First-principles data

At the r2SCAN+rVV10 level, BaO2 (space group I4/mmm) (on the lattice of SrO2) shows a lowest optical phonon at the zone centre (negative if imaginary) of 258.0 cm⁻¹.
At the rSCAN level, Zn2HfSnO6 (space group R3) shows a computed smallest direct gap of 3.341 eV.
At the PET-OMat-S (machine-learned potential) level, antiperovskite Co4N shows a lowest optical phonon at the zone centre (negative if imaginary) of 106.5 cm⁻¹.
At the GW (G₀W₀@PBE) level, 3C-AlN (+1.6% (110) biaxial strain, out-of-plane dimension fixed) shows a computed smallest direct gap of 5.193 eV. In experiments on AlN (F-43m), the smallest direct gap is 5.93 eV (film, spectroscopic ellipsometry).
At the GGA-PBE level, PbSrSn2O6 (space group P4/mmm) shows a mean electron mass of 0.22 m_e.
According to GGA-PBE, In3PAsSb (space group Cm) has a volume of 31 Å³/atom.
At the GGA-PBE level, rocksalt CdS shows a volume of 21 Å³/atom. In experiments on CdS (F-43m), the volume is 24.81 Å³/atom (diffraction).
According to EAM (force field), Co5AgNi4 (space group P3m1) (remark: without LO-TO splitting) has a top optical phonon of 311 cm-1.